Task: estimate the GFN1-xTB (tight binding) result for rock salt lead(II) selenide (Fm-3m) (-2% (001) biaxial strain).
Answer: minimum optical phonon frequency ω$_{min}$ at the Γ point (imaginary modes negative) -57.79 cm-1

Task: estimate the PBEsol result for NaInS$_2$ (R-3m) (+1% (0001) biaxial strain).
Answer: ε$_⊥$ (normal to the (0001) plane) -0.696 %

Q: What does PBE give for Cd2SeTe (R3m) (+1% biaxial strain in the (0001) plane) (remark: without LO-TO splitting)?
A: The maximum zone-center phonon frequency (no LO-TO splitting) is 162 cm-1.

Q: What does HSE06@PBE give for GeBi$_3$SbTe$_7$ (P3m1) ((0001)-plane biaxial strain: +2.4%, cell clamped out of plane)?
A: The calculated smallest valence-to-conduction band gap at the same k-point is 0.805 eV.

Q: What does LDA give for CoPd$_3$Ni$_2$ (Amm2)?
A: The near-Fermi-level density of states (DOS, window half-width ≈ 0.2 eV) is 1.481 states/eV per atom, the spin polarization around the Fermi energy is -77.94 % and the maximum spin magnetic moment on a single atom is 2.022 Bohr magnetons.

Q: What does PBE give for PbGeSi$_4$N$_8$ (R3m)?
A: The volume per atom is 9.9 Å³ per atom.

Task: estimate the HSE06 result for Mn$_2$STe (Pm) (+1.5% strain along [100], no Poisson relaxation).
Answer: magnetization M 0.00 μB/atom

Q: What does SCAN give for Ge$_4$SSe$_2$Te (Pm) (uniaxial strain ε = +0.75% along [100])?
A: The calculated smallest valence-to-conduction band gap at the same k-point is 0.984 eV.

Q: What does r2SCAN give for SnSi$_3$C$_2$Ge$_2$ (Pm) ([001], [010] shear strain component = +1.2%) (remark: doubtful: a label or description may not fit the structure that was computed)?
A: The maximum distance from Ge to its first-shell neighbors is 3.136 Å.

Task: estimate the PBEsol result for TaNbO4 (P21/c) (+3.6% biaxial strain in the (100) plane, other dimensions held).
Answer: near-Fermi-level density of states (DOS, window half-width ≈ 0.4 eV) 0.451 states/eV per atom, energy difference ΔE with respect to the unstrained lattice 50.68 meV per atom and direction-averaged in-plane stress σ$_{ip}$ (positive for tension) 18.48 GPa

Task: estimate the PBE+U result for Zn3O4 (Fd-3m) (on the lattice of Ni3O4).
Answer: near-Fermi-level density of states (DOS, window half-width ≈ 0.4 eV) 0.764 states/eV per atom

Task: estimate the PBEsol result for BFO (R3c) (+0.5% (0001) biaxial strain) (remark: not the ground state).
Answer: volume per atom 11.6 Å³ per atom
As measured, unstrained BiFeO3 (R3c) has a volume of 12.36 Å³/atom (296 K, diffraction).

Task: estimate the PBEsol result for CSi9 (I-4).
Answer: electron effective mass 0.26 mₑ

Task: estimate the PBE result for Mg$_3$GeO$_4$ (Cmmm) (remark: without LO-TO splitting).
Answer: maximum zone-center phonon frequency (no LO-TO splitting) 535 cm-1

Q: What does PBE give for Nb$_2$AlC MAX phase (P6$_3$/mmc) (under 12 GPa)?
A: The calculated energy gap is 0.00 eV.
Experiment gives Nb2AlC (MAX phase, P63/mmc) at ambient pressure a band gap of 0 eV (a metal, no gap).

Q: What does r2SCAN give for manganese diboride (P6/mmm) (remark: not the ground state)?
A: The magnetization M is 0.97 μB/atom.
Measurements on it find a saturation moment per atom of 0.19 μB (per Mn atom, corrected for Mn3B4 impurity).